We ran PET-OMAD-S (machine-learned potential) on beta-Y2Si2O7 (biaxially strained by +1.5% in the (100) plane) and found that its mean atomic volume is 13 Å³/atom. Experiment gives unstrained Y2Si2O7 (C2/m) a volume of 12.92 Å³/atom (280 K, diffraction).